Simulation summary

## Ba₂P (Cmce, #64), Cs at the Ba position (Cs_Ba), 1 in 16
SOGGA results
density of states within about 0.4 eV of the Fermi energy: 0.635 states/eV per atom

## MoCoGe(001) surface (Pnma, #62), 13.9 Å film
r2SCAN+rVV10 results
surface energy: 2.7 J/m^2

## ScGaO₃(101̄0) surface (P6₃/mmc, #194), 5.7 Å film
PBEsol results
ionization energy: 5.8 eV

## strontium trisulfide, (100)-oriented film, about 13 Å thick
sX-LDA results
electron affinity χ: 4.0 eV

## Rh₅Zn(101) surface (P4/mmm, #123), 5.2 Å film
PBEsol results
computed band-gap energy: 0.0 eV

## Ag₂GeTe₃(110) surface (Cmc2₁, #36), 13.2 Å film
HSE06 results
computed minimum vertical band gap: 1.203 eV

## BaPd₂InAl (Cmme, #67), Sr at the Ba position (Sr_Ba), 1 in 6
PBEsol results
substitution energy E_sub: -0.2 eV

## Fr2NaTlCl6 (Fm-3m), neutral Na-on-Tl antisite, 40-atom cell
r2SCAN+D3(BJ) results
remark: doubtful: the cell's symmetry or starting geometry may have kept it from a lower structure
net magnetic moment of the simulation cell (spin only): 2 Bohr magnetons
largest single-site spin moment (m_max): 0.240 Bohr magnetons

## Sc₂BiSe(112̄0) surface (R3m, #160), 5.8 Å film
PBEsol results
density of states within about 0.2 eV of the Fermi energy: 0.688 states/eV per atom

## LaIrPtGa2 (Cmme), Co substituting for Pt, 1 in 6
HSE06 results
remark: doubtful: it includes the strain energy of another functional's geometry
substitution energy E_sub: 2.8 eV

## V₂In(110) surface (I4/mmm, #139), 4.5 Å film
TM results
density of states within about 0.2 eV of the Fermi energy: 1.260 states/eV per atom

## ScAgTe2 (P-3m1), (11-20) surface, 10.4 Å film
HISS+SOC results
ionization energy: 5.7 eV

## CsRu2As2 (I4/mmm)
HSE06 results
density of states within about 0.4 eV of the Fermi energy: 0.556 states/eV per atom

## Ag2Bi2O2SSe (P4mm), Te substituting for S, 1 in 4
r2SCAN+D3(BJ)-ATM results
substitution energy E_sub: 0.7 eV

## TiMoGe₄ (C2/m, #12), Zr at the Ti position (Zr_Ti), 1 in 6
optB86b-vdW results
remark: doubtful: it includes the strain energy of another functional's geometry
substitution energy E_sub: -0.1 eV

## KNaTeBr6 (P312), (11-20) surface, 14.7 Å film
r²SCAN results
mean distance to the closest neighbouring atom: 2.761 Å
height difference between the highest and lowest nuclei in the film: 13.47 Å
separation of the closest pair of atoms: 2.514 Å

## TiNb₅C₃ (R3, #146)
HSE06 results
density of states within about 0.4 eV of the Fermi energy: 0.427 states/eV per atom

## Zn₃CdSe₄ (Amm2, #38)
B1WC results
computed band-gap energy: 2.0 eV
measured: Zn3CdSe4 (alloy, F-43m): band gap 2.46 eV (film, 15 K, photoluminescence)

## Co₃Si(101) surface (I4/mcm, #140), 4.0 Å film
PBEsol results
net spin moment: 1.0 μ_B/atom

## Cu3Sn (P63/mmc), Pt substituting for Sn, 1 in 6
HSEsol results
density of states within about 0.4 eV of the Fermi energy: 0.235 states/eV per atom

## Sb₃Te₂Se₂ (C2/m, #12)
HSE06 results
remark: doubtful: it includes the strain energy of another functional's geometry
formation energy: -0.1 eV/atom

## Y₅Ir₄In(110) surface (P4/mmm, #123), 7.1 Å film
r2SCAN+SOC results
remark: doubtful: it includes the strain energy of another functional's geometry
surface energy: 1.3 J/m^2

## RuPdGa₂(110) surface (P4/mmm, #123), 8.6 Å film
r²SCAN results
surface energy: 1.4 J/m^2

## Bi3InTe6 (Cm), Zr substituting for Bi (site 3 of 3), 1 in 9
HSE06+D3(BJ) results
remark: doubtful
net magnetic moment of the simulation cell (spin only): 0.000 Bohr magnetons
largest single-site spin moment (m_max): 0.000 Bohr magnetons